compound & symmetry & case & theory & calculated band gap [eV] & experimental value \\
\hline
Ga2SbBi & R3m & - & PBE+D3 & 0.0 & - \\
CsSnClBr$_2$ & No. 47 & - & HSE06@PBE & 2.4 & CsSnClBr2 (alloy, Pm-3m): band gap 2.1 eV (diffuse reflectance) \\
Mg$_3$SSe$_2$ & No. 119 & - & PBEsol+D3(BJ) & 2.6 & - \\
Cs$_2$Ca$_2$Br$_3$Cl$_3$ & No. 164 & 2/2 SL & BLYP & 4.3 & - \\